Simulation summary

- tetragonal RuIr₂Cu₂Al₄ in I4̄m2: HSE12s computed band gap 0.0 eV
- monoclinic AgAuS₂ in C2/m: MVS (remark: doubtful: the gap is so narrow that the bands may be crossed or inverted) computed band gap 0.0 eV
- monoclinic Rh₅NiIn₆ in P2/m, (001) facet, 20.5 Å thick film: optB88-vdW computed band gap 0.0 eV
- GaAlBi2 in I-42d: hybrid DFT (HSE06) computed band gap 0.0 eV
- rhombohedral PtAuAg₂ in R3̄m, (112̄0) facet, 4.2 Å thick film: optB88-vdW computed band gap 0.0 eV
- tetragonal In₃PAs₂ in I4̄m2, (100) facet, 8.5 Å thick film: hybrid DFT (HSE06) computed band gap 1.6 eV [observed: bulk In3PAs2 (alloy, F-43m): band gap = 0.7 eV (0 K, transmission edge and photoluminescence)]
- cubic Nb₃Cr in Fm3̄m, (110) facet, 6.7 Å thick film: SOGGA computed band gap 0.0 eV
- Ag3Pd3Sn2 in Pmm2: hybrid DFT (HSE06) computed band gap 0.0 eV
- tetragonal SrMg₂PtSi in I4mm, (100) facet, 8.8 Å thick film: hybrid DFT (HSE06) computed band gap 0.0 eV
- tetragonal MoRu₃Al₂ in P4/mmm: HISS computed band gap 0.0 eV
- tetragonal Sc₂Ti₂Ge₂N in I4/mmm, (100) facet, 8.0 Å thick film: DFT (r2SCAN) computed band gap 0.0 eV
- rhombohedral Hg₂Zn₃Te₅ in R3m, (112̄0) facet, 8.8 Å thick film: hybrid DFT (HSE06) computed band gap 1.9 eV